| crystal | symmetry | system | measured | functional | remark | result |
|---|---|---|---|---|---|---|
| Na2MgGeO4 | Pc | electrons | - | r²SCAN with spin–orbit coupling | - | S (600 K, doping 1e+18 cm⁻³) -470 μV/K; S (600 K, doping 1e+19 cm⁻³) -276 μV/K; S (600 K, doping 1e+20 cm⁻³) -108 μV/K |
| Y2VO4(AsO4) | I-4m2 | - | - | r2SCAN | - | ω_max 957 cm⁻¹; highest longitudinal-optic mode frequency at the Brillouin zone centre 953 cm⁻¹; ⟨ω_ph⟩ 393 cm⁻¹; Debye temperature from the mean phonon frequency 754 K; widest gap in the phonon density of states 263 cm⁻¹; ZPVE 73.1 meV atom⁻¹ |
| TaVO4 | I41md | - | - | r²SCAN+U | - | V-site μ_spin magnitude (incl. SOC) 1.54 μB; total m_s (with SOC) 2.00 μB per formula unit |
| ZnSe | R3m | - | ZnSe (F-43m): volume 22.76 Å³/atom (diffraction) | r2SCAN | - | mean atomic volume 22.7 Å³/atom |
| MnHfSnO6 | P42nm | - | - | r²SCAN+U | - | square root of the c-axis mean-square displacement (MSD) of Mn at 298 K 0.049 angstrom; square root of the mean-square displacement (MSD) of Mn along an axis normal to c at 298 K 0.054 angstrom; square root of the c-axis mean-square displacement (MSD) of Hf at 298 K 0.052 angstrom; square root of the mean-square displacement (MSD) of Hf along an axis normal to c at 298 K 0.062 angstrom; square root of the c-axis mean-square displacement (MSD) of Sn at 298 K 0.049 angstrom; square root of the mean-square displacement (MSD) of Sn along an axis normal to c at 298 K 0.057 angstrom |
| langasite-type Ba3Ga3NbSi2O14 | - | - | - | r2SCAN | - | maximum polar-mode LO frequency ω_LO 1028 cm⁻¹ |
| KCuS | Pnma | positive charge carriers (holes) | - | r²SCAN with spin–orbit coupling | - | S (900 K, doping 1e+18 cm⁻³) 749 μV/K; S (900 K, doping 1e+19 cm⁻³) 550 μV/K; S (900 K, doping 1e+20 cm⁻³) 351 μV/K; S (900 K, doping 1e+21 cm⁻³) 146 μV/K |
| La3SnO | Pm-3m | - | - | r2SCAN | - | Drude plasma energy 4.7 eV; ⟨v_F²⟩^(1/2) 0.50 ×10⁶ m/s; N(E_F) for both spins 0.89 per eV per atom; λ_ep 0.77; electron–phonon transport coupling constant λ_tr 0.82; phonon energy at which the cumulative transport electron-phonon coupling reaches half its total 11 meV |
| Sr3Ga2P4 | C2/c | - | - | HSE06 with spin–orbit coupling | - | intrinsic Seebeck coefficient along the direction of highest electrical conductivity at 900 K 618 μV/K; intrinsic S at T = 900 K along the principal axis with the second-largest σ -136 μV/K; Seebeck coefficient α without doping (third most conductive axis, T = 900 K) 43 μV/K |
| LaCu3Te3 | R-3 | - | - | r²SCAN and r²SCAN+rVV10 | - | maximum polar-mode LO frequency ω_LO 183 cm⁻¹ |
| BaRhCuZn | R3m | - | - | r2SCAN | - | superconducting transition temperature for μ* = 0.10 0.24 K; superconducting transition temperature for μ* = 0.16 0.00 K |
| C10H6CaN4O4 | I41/amd | positive charge carriers (holes) | - | r²SCAN with spin–orbit coupling | The holes are so heavy that they may hop rather than move in bands, which the calculation assumes | max. power factor/τ (T = 300 K) 9.4 ×10¹⁰ W/(m K² s); max. power factor/τ (T = 600 K) 12 ×10¹⁰ W/(m K² s); max. power factor/τ (T = 900 K) 11 ×10¹⁰ W/(m K² s) |